Calculated properties

Li4Ag2ZnSi (R3m) by MACE-MPA-0 (machine-learned potential) -> C44 21.03 GPa, Hill-averaged Poisson ratio 0.278, vL (polycrystal) 4.251 km s⁻¹, polycrystalline transverse sound velocity 2.356 km s⁻¹, Debye characteristic temperature from elastic data 315.7 K
MnFe2Co (P-6m2) by MEAM (force field) -> C44 42.18 GPa, Hill-averaged Poisson ratio 0.366, vL (polycrystal) 5.559 km s⁻¹, polycrystalline transverse sound velocity 2.553 km s⁻¹, Debye characteristic temperature from elastic data 377.0 K
diantimony trisulfide (R-3m) by SevenNet-0+D3(BJ) (machine-learned potential) -> C44 17.31 GPa
Co6Ir (P-3m1) by PET-OMat-S (machine-learned potential) -> C44 84.91 GPa, Hill-averaged Poisson ratio 0.263, vL (polycrystal) 5.340 km s⁻¹, polycrystalline transverse sound velocity 3.027 km s⁻¹, Debye characteristic temperature from elastic data 442.8 K
YAlN2 (P3m1) by SevenNet-0 (machine-learned potential) -> C44 22.78 GPa, Hill-averaged Poisson ratio 0.380, vL (polycrystal) 6.262 km s⁻¹, polycrystalline transverse sound velocity 2.760 km s⁻¹, Debye characteristic temperature from elastic data 377.8 K
ordered NaI0.75Cl0.25 (Pm-3m) by PBE -> C44 7.71 GPa, Hill-averaged Poisson ratio 0.266, vL (polycrystal) 2.949 km s⁻¹, polycrystalline transverse sound velocity 1.666 km s⁻¹, Debye characteristic temperature from elastic data 173.2 K
Al5P2As2Sb (I-4m2) by MACE-MPA-0 (machine-learned potential) -> C44 49.38 GPa, Hill-averaged Poisson ratio 0.303, HV (empirical estimate) 5.515 GPa, vL (polycrystal) 6.221 km s⁻¹, polycrystalline transverse sound velocity 3.305 km s⁻¹, Debye characteristic temperature from elastic data 385.2 K
ScMn6Sn3Si3 (P-6m2) by PET-OMat-S (machine-learned potential) -> C44 74.44 GPa
Ni2HgSi (P4/mmm) by PET-OMat-S (machine-learned potential) -> C44 35.12 GPa, Hill-averaged Poisson ratio 0.365, vL (polycrystal) 4.161 km s⁻¹, polycrystalline transverse sound velocity 1.917 km s⁻¹, Debye characteristic temperature from elastic data 270.1 K
Ge3Si2C (I-4m2) by LDA -> C44 81.19 GPa, Hill-averaged Poisson ratio 0.234, HV (empirical estimate) 10.11 GPa, vL (polycrystal) 6.523 km s⁻¹, polycrystalline transverse sound velocity 3.845 km s⁻¹, Debye characteristic temperature from elastic data 488.7 K
Mg2Zn5O7 (R3m) by rigid-ion Morse (force field) -> C44 30.78 GPa, Hill-averaged Poisson ratio 0.385, vL (polycrystal) 6.212 km s⁻¹, polycrystalline transverse sound velocity 2.689 km s⁻¹, Debye characteristic temperature from elastic data 397.5 K
Ti3VWC5 (R3m) by PET-OMat-S (machine-learned potential) -> C44 195.4 GPa, Hill-averaged Poisson ratio 0.228, vL (polycrystal) 8.351 km s⁻¹, polycrystalline transverse sound velocity 4.957 km s⁻¹, Debye characteristic temperature from elastic data 758.7 K
Na2BaNBr (P4/mmm) by PET-OMat-S (machine-learned potential) -> C44 17.94 GPa
InGaSe3 (R32) by MACE-MPA-0 (machine-learned potential) -> C44 4.17 GPa, Hill-averaged Poisson ratio 0.446, vL (polycrystal) 3.421 km s⁻¹, polycrystalline transverse sound velocity 1.070 km s⁻¹, Debye characteristic temperature from elastic data 125.3 K
wurtzite indium mononitride by PBEsol -> C44 47.74 GPa, Hill-averaged Poisson ratio 0.323, HV (empirical estimate) 8.154 GPa, vL (polycrystal) 5.476 km s⁻¹, polycrystalline transverse sound velocity 2.797 km s⁻¹, Debye characteristic temperature from elastic data 374.2 K [lab value: Vickers hardness 11.2 GPa, Debye temperature 660 K (calorimetric, fit over narrow temperature range, heat capacity Debye fit); InN (P63mc): C44 55 GPa (film, grazing-incidence inelastic x-ray scattering)]
TaC (P-6m2), on the lattice of TaN by PET-OMat-S (machine-learned potential) -> C44 110.1 GPa, Hill-averaged Poisson ratio 0.317, vL (polycrystal) 6.069 km s⁻¹, polycrystalline transverse sound velocity 3.140 km s⁻¹, Debye characteristic temperature from elastic data 471.1 K [lab value: unstrained TaC (Fm-3m): Poisson's ratio 0.24 (experiment of Brown et al. 1966); unstrained TaC (NaCl type, Fm-3m): Debye temperature 459 K (298 K, diffraction, X-ray Debye-Waller factors)]
Al3NPSb (P3m1) by PET-MAD-S 1.6 (machine-learned potential) -> C44 32.33 GPa, Hill-averaged Poisson ratio 0.350, vL (polycrystal) 5.675 km s⁻¹, polycrystalline transverse sound velocity 2.724 km s⁻¹, Debye characteristic temperature from elastic data 340.6 K
ordered Cd0.5Hg0.25Zn0.25Se (P3m1) by PBE -> C44 13.50 GPa, Hill-averaged Poisson ratio 0.348, vL (polycrystal) 3.370 km s⁻¹, polycrystalline transverse sound velocity 1.627 km s⁻¹, Debye characteristic temperature from elastic data 178.3 K
ordered InSe0.5S0.5 (P-6m2) by PET-OMAD-S+D3(BJ) (machine-learned potential) -> C44 16.76 GPa
ZnSnO2 (I4mm) by PBE+D3(BJ) -> C44 21.85 GPa
double perovskite caesium silver antimony bromide by PBE -> C44 7.07 GPa, Hill-averaged Poisson ratio 0.340, vL (polycrystal) 2.664 km s⁻¹, polycrystalline transverse sound velocity 1.312 km s⁻¹, Debye characteristic temperature from elastic data 131.9 K
ordered Hg0.5Zn0.5Se0.5Te0.5 (R3m) by Stillinger-Weber (force field) -> C44 20.05 GPa, Hill-averaged Poisson ratio 0.345, vL (polycrystal) 3.381 km s⁻¹, polycrystalline transverse sound velocity 1.643 km s⁻¹, Debye characteristic temperature from elastic data 181.7 K
Sr2TiBiO6 (P4/mmm) by SevenNet-0 (machine-learned potential) -> C44 55.20 GPa
Sr2HfNbO6 (P4/mmm) by MACE-MPA-0 (machine-learned potential) -> C44 63.30 GPa, Hill-averaged Poisson ratio 0.282, vL (polycrystal) 6.490 km s⁻¹, polycrystalline transverse sound velocity 3.577 km s⁻¹, Debye characteristic temperature from elastic data 493.3 K
ordered In0.5GaAl0.5O3 (R3) by MACE-MPA-0 (machine-learned potential) -> C44 73.66 GPa, Hill-averaged Poisson ratio 0.300, vL (polycrystal) 7.002 km s⁻¹, polycrystalline transverse sound velocity 3.745 km s⁻¹, Debye characteristic temperature from elastic data 571.5 K
NbZr2CN2 (I4mm) by MACE-MPA-0 (machine-learned potential) -> C44 99.56 GPa, Hill-averaged Poisson ratio 0.282, vL (polycrystal) 7.832 km s⁻¹, polycrystalline transverse sound velocity 4.316 km s⁻¹, Debye characteristic temperature from elastic data 624.3 K
Ga4AlN5 (R3m) by SevenNet-0+D3(BJ) (machine-learned potential) -> C44 77.80 GPa, Hill-averaged Poisson ratio 0.297, HV (empirical estimate) 13.67 GPa, vL (polycrystal) 7.530 km s⁻¹, polycrystalline transverse sound velocity 4.046 km s⁻¹, Debye characteristic temperature from elastic data 599.6 K
ordered Sc0.5Al0.5N (P3m1) by SevenNet-0 (machine-learned potential) -> C44 55.59 GPa
fcc palladium by r2SCAN -> C44 60.01 GPa [lab value: C44 72 GPa (fcc, 300 K)]
Al4B4Sb5As3 (P3m1) by MACE-MPA-0 (machine-learned potential) -> C44 28.23 GPa, Hill-averaged Poisson ratio 0.318, HV (empirical estimate) 4.639 GPa, vL (polycrystal) 4.944 km s⁻¹, polycrystalline transverse sound velocity 2.557 km s⁻¹, Debye characteristic temperature from elastic data 305.3 K
aluminum monophosphide (R-3m) by GFN1-xTB (tight binding) -> C44 25.78 GPa
WZ aluminium arsenide by GFN1-xTB (tight binding) -> C44 22.07 GPa